1. HfSnGe$_{4}$Si$_{2}$O$_{16}$ (space group Cm, #8): r2SCAN calculated band gap 2.90 eV
2. SrHfC$_{3}$N$_{6}$ (space group R3, #146), under +2.25% shear between [0001] and [1$\bar{1}$00]: LDA calculated band gap 3.38 eV
3. SrSi6N8 (space group Imm2), +4.5% shear strain between [001] and [100]: PBE0@PBE calculated band gap 5.10 eV; vs experiment: unstrained SrSi6N8 (Imm2): band gap = 3.6 eV (powder, diffuse reflectance edge)
4. A15 Ta$_{3}$Au, (001) in-plane biaxial strain of -0.75%: PBEsol calculated band gap 0.00 eV; vs experiment: unstrained Ta3Au (A15, Pm-3n): band gap = 0 eV (a metal, no gap)
5. CuIn5S4Se4 (space group Cmm2), -1.5% uniaxial strain along [010]: r2SCAN calculated band gap 0.46 eV; vs experiment: CuIn5S4Se4 (phase not stated): band gap = 1.3 eV (film, spray pyrolysis)
6. InBNAs (space group R3m, #160), using the InBNP cell parameters: r2SCAN calculated band gap 0.00 eV
7. Ge$_{2}$Ga$_{2}$Te$_{5}$ (space group R3m, #160), (0001) in-plane biaxial strain of +1.5%: LDA calculated band gap 0.00 eV
8. Ta4OsFe2Ir (space group R-3m): r2SCAN calculated band gap 0.00 eV
9. cubic double perovskite Ba$_{2}$BiTaO$_{6}$, (110) in-plane biaxial strain of +1%: HSEsol calculated band gap 3.55 eV; vs experiment: Ba2BiTaO6 (R-3): band gap = 3.2 eV (film, 40 nm, optical absorption)
10. ThCo$_{2}$H$_{2}$ (space group P6/mmm, #191): LDA calculated band gap 0.00 eV
11. ordered Ta$_{0.5}$Nb$_{0.5}$Al$_{5}$ (space group P312, #149), (0001) in-plane biaxial strain of +2.25%: r2SCAN calculated band gap 0.00 eV
12. ZrPdTe$_{2}$S$_{2}$ (space group P2/m, #10): PBEsol calculated band gap 0.00 eV
13. GaAl2BN4 (space group I-42m): PBE calculated band gap 3.11 eV
14. Ge5C3 (space group P-43m), +1% uniaxial strain along [001]: B3LYP calculated band gap 0.55 eV
15. cubic BaZrO3 (space group Pm-3m), +2.4% biaxial strain in the (110) plane, other dimensions held: PBE0@PBE calculated band gap 5.46 eV; vs experiment: unstrained BaZrO3 (cubic perovskite, Pm-3m): band gap = 5.3 eV
16. M'-type YTaO$_{4}$, uniaxial [010] strain of +2%: HSE06@PBE calculated band gap 6.01 eV; vs experiment: YTaO4 (P2/c): optical gap = 5.1 eV (at an unstated temperature, from absorption and luminescence, on a powder)
17. GeS (space group Ibam, #72): rVV10 calculated band gap 0.00 eV; vs experiment: GeS (orthorhombic, Pnma): band gap = 1.8 eV
18. 2H-Si$_{0.5}$Ge$_{0.5}$, uniaxial [1$\bar{1}$00] strain of +2%: PW91 (remark: doubtful: the gap is so narrow that the bands may be crossed or inverted) calculated band gap 0.12 eV; vs experiment: Si0.5Ge0.5 (alloy, amorphous): optical gap = 1.43 eV (film, hydrogenated a-Si,Ge:H, about 50 at.% Ge, magnetron sputtered, Tauc plot)
19. BaMoS$_{4}$ (space group I4$_{1}$/a, #88), -3% strain along [001], no Poisson relaxation: HSE06@PBE calculated band gap 2.01 eV
20. Ga$_{4}$PAsSb$_{2}$ (space group Cm, #8), (001) in-plane biaxial strain of -1.6%: HSE06 calculated band gap 1.04 eV
21. ZnTiBr$_{6}$ (space group R$\bar{3}$, #148): LDA (VWN) calculated band gap 1.00 eV
22. LaYAlGaO$_{6}$ (space group R3, #146), (0001) in-plane biaxial strain of -3%: PBE0@PBE calculated band gap 7.56 eV
23. ordered WGe$_{0.5}$Si$_{1.5}$ (space group C2/m, #12), uniaxial [100] strain of +1.5%: RPBE calculated band gap 0.00 eV
24. Rb$_{2}$PdC$_{2}$ (space group P$\bar{3}$m1, #164): HSE06@PBE calculated band gap 2.50 eV; vs experiment: optical gap = 2.77 eV (at the absorption edge's inflection point, at an unstated temperature, by diffuse reflectance, on a powder)
25. MgGd$_{2}$Ge$_{2}$ (space group P4/mbm, #127), uniaxial [001] strain of +0.75%: PBE calculated band gap 0.00 eV
26. V$_{3}$Mn (space group Cmmm, #65), uniaxial [001] strain of +2.4%: PBE+rVV10L calculated band gap 0.00 eV
27. BiSbSeTe2, sheet, +3% biaxial strain in its plane: PBE0@PBE calculated band gap 1.44 eV
28. hexagonal perovskite CsMgCl$_{3}$, uniaxial [0001] strain of +0.75%: PBEsol calculated band gap 4.93 eV; vs experiment: unstrained CsMgCl3 (P63/mmc): band gap = 8.5 eV
29. perovskite KZnF$_{3}$ (space group Pm$\bar{3}$m, #221): PBE+U calculated band gap 4.69 eV
30. La$_{2}$NCl$_{3}$ (space group Ibam, #72), +1% biaxial strain parallel to (001), zero out-of-plane strain: HSE06@PBE calculated band gap 4.81 eV
31. 2H-CuInO2 (space group P63/mmc): PBE calculated band gap 0.39 eV
32. ordered Sc$_{0.75}$In$_{0.25}$N (space group P4/mmm, #123): HSEsol calculated band gap 1.33 eV